Computed values

1. ScRu2Be3 (P6/mmm): PBE cell volume per atom 13 Å^3/atom
2. Cs₅GdTe₄ (P4̄m2): PBE cell volume per atom 62 Å^3/atom
3. FePTa₄ (P4/mcc): r²SCAN cell volume per atom 16 Å^3/atom
4. B2 PbS: r2SCAN+rVV10 cell volume per atom 24 Å^3/atom [measured: PbS (Fm-3m): volume = 26.06 Å³/atom (250 K, diffraction)]
5. Cu₂ScYZn (P4₂/mnm): r²SCAN cell volume per atom 18 Å^3/atom
6. F₇HfLu (Imm2): r²SCAN cell volume per atom 15 Å^3/atom
7. Ni₂P₂Yb (I4/mmm): r²SCAN cell volume per atom 14 Å^3/atom
8. Ce₂Fe₂Mg (P4/mbm): r²SCAN cell volume per atom 22 Å^3/atom
9. Cs5Sc2Ga3S10 (C2/c): HSE06 cell volume per atom 34 Å^3/atom
10. O₃SiSr (Cm): PBE cell volume per atom 15 Å^3/atom [measured: O3SiSr (C2/c): volume = 14.87 Å³/atom (293 K, diffraction)]
11. FNSrZn (P4/nmm): r2SCAN+rVV10 cell volume per atom 14 Å^3/atom
12. MgO₇S₂ (P1̄): r²SCAN cell volume per atom 14 Å^3/atom
13. Mn4As2Te (R-3m): r2SCAN+rVV10 cell volume per atom 20 Å^3/atom
14. Cl₄I₄O₆S₂ (P1̄): r2SCAN+D4 cell volume per atom 27 Å^3/atom
15. Mn3Fe2Se6 (C2): r²SCAN cell volume per atom 25 Å^3/atom
16. F₂S (P2₁): r2SCAN+D4 cell volume per atom 16 Å^3/atom
17. PtScTi (Pnma): r²SCAN cell volume per atom 19 Å^3/atom
18. CaMgSc2O5 (Cmcm): PBE cell volume per atom 12 Å^3/atom
19. Bi2PtI2 (I4/m): r2SCAN+rVV10 cell volume per atom 38 Å^3/atom
20. CaMn₂O₄ (Fddd): r2SCAN+U cell volume per atom 12 Å^3/atom [measured: CaMn2O4 (Pbcm): volume = 10.89 Å³/atom (293 K, diffraction)]
21. Cu₃Mn₄Ni₃Si₂ (P6̄m2): r²SCAN cell volume per atom 12 Å^3/atom
22. FeLa₃Sb₆ (C2): r²SCAN cell volume per atom 30 Å^3/atom
23. Bi₂FeLiS₅ (P2/m): r²SCAN cell volume per atom 24 Å^3/atom
24. F₃PbTl (P4/nmm): r2SCAN+rVV10 cell volume per atom 19 Å^3/atom
25. DyMg₇ (Fm3̄m), NM calculation: PBE cell volume per atom 25 Å^3/atom
26. BNaSe₃ (Cc), NM calculation: r2SCAN+rVV10 cell volume per atom 22 Å^3/atom
27. cubic HfO₃Sr (Pm3̄m): PBE cell volume per atom 14 Å^3/atom
28. BaNiS₂ (P4/nmm): PBE cell volume per atom 22 Å^3/atom [measured: volume = 21.82 Å³/atom (diffraction)]
29. scheelite-type LuVO4 (I41/a): r2SCAN+rVV10 cell volume per atom 11 Å^3/atom [measured: LuVO4 (I41/amd): volume = 12.80 Å³/atom (298 K, diffraction)]
30. Co₃CuNiPt (C2): r²SCAN cell volume per atom 12 Å^3/atom
31. K₂O₃Te (P3̄): r2SCAN+rVV10 cell volume per atom 20 Å^3/atom [measured: volume = 20.11 Å³/atom (diffraction)]
32. Ag₂Br₆Ti (R3̄): r2SCAN+rVV10 cell volume per atom 27 Å^3/atom